hybrid DFT (HSE06) predicts that CaGeTe2 [R-3m] has a volume per atom of 29.7 Å³ per atom. SOGGA11 predicts that Co3Pt5 [Cmmm] (no spin) has a volume per atom of 13.7 Å³ per atom. Experiment gives MnB2 (P6/mmm) a volume of 7.92 Å³/atom (diffraction). CHGNet 0.3.0 (machine-learned potential) gives AlB2-type MnB2 [P6/mmm] (remark: not the ground state) a volume per atom of 7.5 Å³ per atom. rVV10 gives HfTi2SnS8 [P3m1] a volume per atom of 21.7 Å³ per atom. PET-OMat-S (machine-learned potential) gives TaMoCo5Pt [C2] a volume per atom of 12.5 Å³ per atom. Experiment gives unstrained TiAl2 (Cmmm) a volume of 16.09 Å³/atom (diffraction). EAM (force field) predicts that HfGa2-type TiAl2 (ε_biax = -1.5% in the (001) plane) has a volume per atom of 16.4 Å³ per atom. r2SCAN+rVV10 predicts that Ta2RhTe6 [C2/m] has a volume per atom of 26.6 Å³ per atom. SevenNet-0 (machine-learned potential) predicts that Zn2HfSnO6 [R3] has a volume per atom of 11.8 Å³ per atom.